trigonal ordered Ga₀.₅Al₀.₅Sb in #156, (112̄0) slab, slab thickness = 11.0 Å / PBE / ionization energy: 4.8 eV
hexagonal WSeTe in #187, V_W⁰ (next to 6 Te), 24-atom supercell, referenced to the pure elements / PET-OMat-S+D3(BJ) (machine-learned potential) / E_f: 1.9 eV
SnGeC2 in P21/m / PBE / V/N: 15 Å³/atom
BiSbSe₃, Bi_Se⁰ (next to 3 Bi) in a sheet, biaxial strain ε∥ = +1.5%, cell size 35 atoms / RPBE (remark: doubtful) / total spin moment ms of the cell: 0.346 Bohr magnetons / highest spin magnetic moment among all atomic sites: 0.073 Bohr magnetons
monoclinic ordered W₀.₄Mo₀.₆ in #12, (100) slab, slab thickness = 6.4 Å / EAM (force field) / surface energy σ: 2.5 J m-2
CuAl2-type CrSb₂ in #140, (101) slab, slab thickness = 6.5 Å / r2SCAN (remark: doubtful: it includes the strain energy of another functional's geometry) / surface energy σ: 0.4 J m-2
trigonal IrCo₂ in #164 / r2SCAN / electronic density of states near the Fermi level (within about 0.2 eV): 1.002 states/eV per atom / Fermi velocity averaged over the Fermi surface: 3.819 10⁵ m/s / spin polarization P close to the Fermi level: -66.77 % / highest spin magnetic moment among all atomic sites: 2.028 Bohr magnetons
B1 ZrC / PET-OMAD-S (machine-learned potential) / longitudinal acoustic velocity (polycrystalline average): 7.873 km s⁻¹ / transverse wave speed cT in a polycrystalline solid: 4.576 km s⁻¹ / elastic-constant Debye temperature TD: 647.5 K [observed: longitudinal speed of sound = 8.24 km/s (298 K), Debye temperature = 699 K (experimental value quoted from Chang)]
monoclinic ordered Zn₀.₅Cd₀.₅Al₂Se₄ in #5 / PET-OMAD-S (machine-learned potential) / modulus of rigidity (Hill average): 22.25 GPa / E_Hill: 55.91 GPa / maximum phonon frequency at Γ (simulation cell): 386.9 1/cm / E_mix (ref. CdAl₂Se₄ and ZnAl₂Se₄, both I4̄): 3.825 meV/atom / VRH Poisson's ratio: 0.256 / longitudinal acoustic velocity (polycrystalline average): 3.902 km s⁻¹
monoclinic Ta₅Sb₃As in #8 / PET-OMAD-S (machine-learned potential) / bulk elastic modulus: 116 GPa
Sc2AgGeN4 in P-6m2 / PBEsol / unit cell dimension a: 3.592 Å / unit-cell parameter c: 9.138 Å
CrCl3 in C2/m, sheet, 1 layer / LDA / calculated electronic band gap: 1.5 eV [observed: CrCl3 (C2/m): band gap = 2.68 eV (film, 1 layer, 4.3 K, scanning tunnelling spectroscopy)]
Ti2SiGe in C2/m, (100) surface, 11.1 Å film / WC / work function Φ: 3.7 eV
LiI, (110)-oriented slab, slab thickness of about 11 Å / HSE06@PBE / ionization energy: 6.4 eV
orthorhombic W₂CrMoO₁₂ in #25 / r2SCAN / electronic density of states near the Fermi level (within about 0.4 eV): 0.101 states/eV per atom
monoclinic In₂Al₂S₅O in #5, (100) slab, slab thickness = 18.1 Å / PBE / ionization energy: 5.8 eV